Within BLYP, cesium gadolinium cadmium selenide (CsGdCdSe3) (#63) is found to have a volume per atom of 36 Å³ per atom. In experiments on it, the volume is 31.48 Å³/atom (153 K, diffraction).
Within vdW-DF-cx, vysotskite (PdS) (P42/m) is found to have a formation enthalpy of -0.4 eV/atom. Measurements on PdS (P42/m) find a formation enthalpy of -77 kJ/mol (tetragonal).